Benchmark for Na2Zn(PO4)(OH) (P21/c)

Volume: calculated: r²SCAN 11.73 Å³/atom; r2SCAN+rVV10 11.54 Å³/atom | lab: 11.90 Å³/atom (298 K, diffraction)